DFT results

Within MS2, monoclinic Ag2MoI4O14 (C2/c) is found to have an a of 12.502 angstrom, a lattice parameter b of 5.681 angstrom, a c-axis lattice parameter of 17.461 angstrom and a beta of 99.39 deg.
Within HSE06, α-Li2O is found to have an a of 4.567 angstrom. When Li2O (Fm-3m) is measured, a = 4.628 Å (antifluorite).
Within HSE06+D3, monoclinic CsBiGeS4 (P21/c) is found to have an a of 6.457 angstrom, a lattice parameter b of 6.742 angstrom, a c-axis lattice parameter of 18.725 angstrom and a beta of 111.24 deg.
Within optB88-vdW, cubic Co3Al2Si3O12 (Ia-3d) is found to have an a of 11.511 angstrom. Measurements on Co3Al2Si3O12 (Ia-3d) find a = 11.46 Å (diffraction).